First-principles data

Sn2InCuBa (Imm2, no. 44) | r²SCAN | resistivity at 300 K: 27.2 μΩ cm
Cu2SnS3 (dicopper tin trisulfide) (Imm2, no. 44), -1% biaxial strain in the (001) plane | MACE-MPA-0 (machine-learned potential) | volume: 20.2 Å³/atom [expt.: unstrained Cu2SnS3 (Cc): volume = 20.06 Å³/atom (293 K, diffraction)]
AlGe2Sb (I-42d) | SevenNet-l3i5 (machine-learned potential) (remark: without LO-TO splitting) | highest zone-center phonon: 302 cm-1
Cu5Pd (Cmmm, no. 65) | r²SCAN | lowest optical phonon at the zone centre (negative if imaginary): 132.1 cm⁻¹